DFT results

LuSiGeNbO8 (I-4m2), P = 4 GPa
functional: PBE
lattice constant a: 6.689 Å
lattice constant c: 6.096 Å
density: 6.047 g/cm³
mean distance to the nearest neighbour: 1.766 Å
shortest distance from Si to its first shell of neighbours: 1.635 Å
longest distance from Si to its first shell of neighbours: 1.635 Å

SiO2 (silicon(IV) oxide) (P3121), P = 9 GPa
functional: PBEsol
lattice constant a: 4.627 Å
lattice constant c: 5.239 Å
density: 3.081 g/cm³
mean distance to the nearest neighbour: 1.612 Å
shortest distance from Si to another atom: 1.612 Å
expt.: SiO2 (low-temperature quartz, P3121) at ambient pressure: density = 2.649 g/cm³; SiO2 (α-quartz, P3221) at ambient pressure: a = 4.914, c = 5.405 Å

PbCdS2 (Cm)
functional: PBEsol
lattice constant a: 12.87 Å
lattice constant b: 4.209 Å
lattice constant c: 16.93 Å
density: 5.683 g/cm³
mean distance to the nearest neighbour: 2.581 Å
β of the conventional cell: 101.8 °

Nb2AlC MAX phase, P = 3 GPa
functional: PBE
lattice constant a: 3.100 Å
lattice constant c: 13.87 Å
density: 6.471 g/cm³
mean distance to the nearest neighbour: 2.348 Å
shortest distance from C to its first shell of neighbours: 2.179 Å
longest distance from C to its first shell of neighbours: 2.179 Å
expt.: Nb2AlC (P63/mmc) at ambient pressure: a = 3.107, c = 13.888 Å (X-ray diffraction), density = 6.34 g/cm³ (polycrystal)

NbRuRhCo (Pmmm), +3% biaxial strain parallel to (001)
functional: PBEsol
lattice constant a: 3.841 Å
lattice constant b: 3.878 Å
lattice constant c: 3.706 Å
density: 10.70 g/cm³
mean distance to the nearest neighbour: 2.669 Å
shortest distance from Ru to its first shell of neighbours: 2.669 Å

post-perovskite calcium iridate, P = 16 GPa
functional: PBE
lattice constant a: 3.145 Å
lattice constant b: 9.465 Å
lattice constant c: 7.209 Å
density: 8.677 g/cm³
mean distance to the nearest neighbour: 2.049 Å
shortest distance from O to its first shell of neighbours: 1.949 Å
expt.: CaIrO3 (Cmcm): a = 3.146, b = 9.864, c = 7.299 Å (powder X-ray diffraction, on the paper's own axes)

ScAlGa2O6 (R3)
functional: PBEsol
lattice constant a: 5.025 Å
lattice constant c: 13.60 Å
density: 5.149 g/cm³
mean distance to the nearest neighbour: 1.926 Å

Nb3WO8 (Immm), P = 20 GPa
functional: PBEsol
lattice constant a: 5.515 Å
lattice constant b: 6.835 Å
lattice constant c: 6.852 Å
density: 7.593 g/cm³
mean distance to the nearest neighbour: 1.949 Å